Simulation summary

Q: What does r2SCAN give for a neutral N-site vacancy in LuZrN2 (No. 166) (in the nitrogen-rich limit)?
A: The defect formation energy is 4.30 eV.

Task: estimate the r2SCAN result for ScMgCo4B4 (No. 123).
Answer: net moment 0.00 μB/atom

Task: estimate the r2SCAN result for TaAl (Cmmm).
Answer: bulk modulus 167 GPa

Task: estimate the a hybrid's calculation of manganese's light (HSE06 ΔSCF on r2SCAN+U's structure, scaled to measurement) result for CaMgS2 (No. 166).
Answer: energy of Mn²⁺'s emission 1.997 eV

Q: What does r2SCAN+rVV10 give for Rb2Al2Sb3 (No. 12)?
A: The volume is 33.9 Å³/atom.

Q: What does r2SCAN give for RuIn2 (101) (No. 123)?
A: The work function is 4.18 eV.

Q: What does r2SCAN+rVV10 give for a neutral Si vacancy in Sr2SiS4 (P21/m) (Si-rich)?
A: The defect formation energy is 4.80 eV.

Q: What does r2SCAN give for SrMg2V2O8 (110) (No. 110)?
A: The surface energy is 1.28 J/m2.

Task: estimate the band alignment (HSE06, as a correction to r2SCAN) result for fergusonite lanthanum niobate (010).
Answer: barrier for electrons from cubic SiC by HSE06 1.80 eV, barrier for holes from cubic SiC by HSE06 1.30 eV and limiting barrier from cubic SiC by HSE06 at the most stable face 1.30 eV

Task: estimate the PBE0 result for Sr4CdO5 (No. 87).
Answer: volume 16.2 Å³/atom

Task: estimate the HSE06 result for CuBe35Se36 (No. 8).
Answer: computed band gap 0.75 eV

Task: estimate the r2SCAN result for Ni5B2 (100) (No. 15) (spin polarization neglected).
Answer: work function 4.14 eV

Q: What does r2SCAN+rVV10 give for Cs2CrH5 (No. 123)?
A: The density is 3.29 g/cm³, the energy above competing phases is 24 meV/atom and the cohesive energy is 2.36 eV/atom.

Task: estimate the r2SCAN result for Bi16ZrO19(SO3)7 (100) (No. 1).
Answer: surface energy 0.36 J/m2

Q: What does r2SCAN give for LiRu2O6 (100) (No. 136)?
A: The surface energy is 0.67 J/m2.

Task: estimate the the study of a defect (r2SCAN+rVV10, against HSE06's band edges) result for Ti on V's site in V2O5 (Pnma).
Answer: defect's formation energy in mid-gap, under the growth that favours it 1.76 eV

Task: estimate the r2SCAN+rVV10 result for Sc5Sb2Te (No. 62).
Answer: bulk modulus 81 GPa

Task: estimate the r2SCAN result for monoclinic rubidium tantalate.
Answer: mean surface energy of the equilibrium shape 0.49 J/m², share of the equilibrium shape on its main form of face 50 %, flatness of the equilibrium shape 1.386, elongation of the equilibrium shape 1.04, sphericity of the equilibrium shape 0.83 and formation energy of a 5 nm particle -2.781 eV per atom

Task: estimate the r2SCAN+rVV10 result for Rb3TlAu6Se5 (P31m).
Answer: volume 30.2 Å³/atom

Task: estimate the r2SCAN+rVV10 result for YGa3 (0001) (No. 194).
Answer: work function 4.00 eV

Q: What does HSE06+D3 give for HfW17Se36 (No. 187)?
A: The volume is 19.1 Å³/atom.

Q: What does r2SCAN give for NdCo9Si4 (001) (No. 140)?
A: The surface energy is 2.30 J/m2.

Task: estimate the the study of a defect (r2SCAN, against HSE06's band edges) result for Ag in an interstitial position in Hf3GeO8 (No. 121).
Answer: defect's formation energy in mid-gap, under the growth that favours it 5.70 eV and interstitial's formation energy in mid-gap, from its element 5.70 eV

Q: What does r2SCAN give for Fe6GaAl5 (010) (No. 12)?
A: The surface energy is 1.68 J/m2.